AlInYN3 (I4mm), 10 GPa
functional: DFT (LDA)
V/N: 11.2 Å3/atom

ScAuSbCl (R3m), 1.5 GPa
functional: DFT-PBE
V/N: 25.9 Å3/atom

potassium iodide (KI) (P63/mmc), 3 GPa
functional: PBE+D3(BJ)
V/N: 36.7 Å3/atom
experiment: KI (Fm-3m) at ambient pressure: volume = 43.78 Å³/atom (diffraction)

Sn2CuAu (P-3m1), (10-10) biaxial strain, ε = +1.5%
functional: revPBE+D3(BJ)
V/N: 20.6 Å3/atom

AlFeSc2O6 (P4/mmm), 12 GPa
functional: revTPSS
V/N: 9.2 Å3/atom

Zn5Ni4Pt (C2/m), under uniaxial strain of -1.5% in the [100] direction
functional: DFT-PBEsol
V/N: 12.0 Å3/atom

SnWO5 (Pm)
functional: PET-OMat-S (machine-learned potential)
V/N: 14.2 Å3/atom

Sn2CO2 (I-4m2), 3 GPa
functional: DFT-PBE
V/N: 14.5 Å3/atom